tetragonal TiCoPtGa in I-4m2 by PET-OMat-S (machine-learned potential) -> lowest optical phonon at the zone centre (negative if imaginary) 123.8 cm⁻¹
triclinic Cd3B2O6 in P-1, neutral Cd_i defect, supercell size: 44 atoms, reference: pure elements by optPBE-vdW (remark: doubtful: it includes the strain energy of another functional's geometry) -> formation energy 2.9 eV
hexagonal strontium monotelluride (SrTe) in P63/mmc by SevenNet-l3i5 (machine-learned potential) -> elastic constant C44 17.26 GPa, Poisson's ratio (Hill average) 0.286, longitudinal speed of sound in a polycrystal 3.299 km/s, transverse speed of sound in a polycrystal 1.804 km/s, elastic Debye temperature 176.9 K
tetragonal YScInN3 (001) surface in P4/nmm, 13.9 Å slab by PBEsol -> surface energy 0.9 J/m²
La2Rh3PtP4 in C222, neutral Pt-on-Rh antisite (4-fold site), 30-atom cell, from the pure elements by rev-vdW-DF2 (remark: doubtful: it includes the strain energy of another functional's geometry) -> formation energy 0.2 eV
rhombohedral CaMnF6 in R-3, Sn_Ca defect, sublattice concentration 1/4 by PBEsol -> net spin moment of the cell 14 μB, largest spin moment on one atom 3.009 μB
trigonal zinc(II) oxide (ZnO) in P3m1, Ag_Zn defect (site 6 of 6), 5.56% Ag doping by r2SCAN -> lattice constant a 3.245 Å, lattice constant c 15.77 Å, mean distance from the doped site to its 4 nearest neighbours 2.216 Å, change in volume per atom 1.549 %
BaRu2As2, thin film exposing the (101) face, thickness: approx. 8 Å, indexing: ordered cell by PBEsol -> density of states within about 0.2 eV of the Fermi level 0.945 states/eV per atom
MgZn2Te3 in I-4m2, (100) surface, 4.4 Å film by LDA -> calculated band gap 2.4 eV
GdNbO4 in C2/c by PBEsol -> lattice constant a 7.053 Å, lattice constant b 11.03 Å, lattice constant c 5.083 Å, β of the conventional cell 131.0 °; vs experimental value: b = 11.09 Å (diffraction, on the paper's own axes)
Pb2FeNbO6 in I4/mmm, Tl substituting for Pb, 1 in 6 by HSE06 (remark: not the ground state) -> largest spin moment on one atom 4.170 μB
tetragonal YbMn2Ge2 (100) surface in I4/mmm, 7.8 Å slab by PBEsol+SOC -> surface energy 1.7 J/m²
PdAl5 in I4/mcm, neutral Pd vacancy, 48-atom cell by r2SCAN -> density of states within about 0.4 eV of the Fermi level 0.280 states/eV per atom
trigonal Ti2Mo2S7Te in P3m1 by PBEsol+DMFT -> largest lasting moment of a d shell in the paramagnet 0.307 μB, largest instantaneous moment of a d shell 1.738 μB
MgZr3N4 in I4/mmm by r2SCAN -> lattice constant a 4.528 Å, lattice constant c 9.110 Å
orthorhombic Cu2SnGeO6 in Pmm2 by PBEsol+SOC (remark: doubtful: it includes the strain energy of another functional's geometry) -> energy of mixing from CuGeO3 and CuSnO3 in the Pmma structure 45.32 meV/atom
monoclinic Cs2PtIClBr2 in Pm by PET-OMat-S (machine-learned potential) -> volume 45 Å³ per atom
trigonal TaReSi in P31m by PBEsol -> density of states within about 0.4 eV of the Fermi level 0.548 states/eV per atom
tetragonal ScAu4Zn3 in P4/mmm, neutral V_Sc defect, calculated in a cell of 32 atoms by HISS -> density of states within about 0.4 eV of the Fermi level 0.285 states/eV per atom
delta-Al3Ni2 in P-3m1, Co substituting for Ni, 1 in 18 by PBEsol -> substitution energy 0.3 eV
hexagonal Co12NiPd3 in P-6m2 by r2SCAN -> density of states within about 0.4 eV of the Fermi level 0.764 states/eV per atom, spin polarisation near the Fermi level -66.73 %, largest spin moment on one atom 1.890 μB
monoclinic MgZn2O3 in P21/m, Li_Zn defect (site 2 of 2), sublattice concentration 1/8 by PBEsol -> substitution energy 0.0 eV
monoclinic Cd2HgZn3S6 in Pm by MACE-MPA-0 (machine-learned potential) -> formation energy -0.6 eV per atom
tetragonal ordered RuGe0.25Si0.75 in P4/mmm by PBEsol -> density of states within about 0.2 eV of the Fermi level 0.160 states/eV per atom, shear modulus (Hill average) 109.4 GPa, Young's modulus (Hill average) 288.4 GPa, elastic constant C11 502.1 GPa, elastic constant C12 141.2 GPa, elastic constant C13 150.9 GPa